DFT results

SbTe2Tl (R-3m, rhombohedral) by r2SCAN+rVV10 -> atomic volume 33.3 A^3/atom; vs measured: volume 32.93 Å³/atom (diffraction)
BP (R3m, rhombohedral) by HSE06+D3 -> net magnetization 0.00 Bohr magnetons per atom
C40 TiSi2 (P6222) by r2SCAN meta-GGA -> shear modulus μ 129 GPa, Young's modulus E 301 GPa; vs measured: TiSi2 (Fddd): shear modulus 115 GPa; TiSi2 (ε): Young's modulus 259 GPa (293 K)
GaO4V (Cmcm, orthorhombic) by HSE06 hybrid DFT -> theoretical energy band gap 4.76 eV
(H3O)Ti2O3(HF)F3·2H2O (P-1, triclinic) by r2SCAN meta-GGA -> D_calc 2.36 g cm⁻³, E_hull (compound itself excluded from the hull) 60 meV/atom, cohesive energy of the solid 4.41 eV atom⁻¹
AgHg2 (P63/mmc) by HSE06 hybrid DFT -> theoretical energy band gap 0.00 eV
BeGeLi2Se4 (100) (I-4, tetragonal), against: water by HSE06, as a correction to r2SCAN+rVV10 (remark: a learned potential puts a cut that couldn't be used 0.05 J/m² lower) -> ionization potential from the HSE06 hybrid functional 6.74 eV, electron affinity (EA) from the HSE06 hybrid functional 3.89 eV
AlAs6BeLiSi3 (P2_1, monoclinic) by r2SCAN meta-GGA -> ΔH_f -0.33 eV atom⁻¹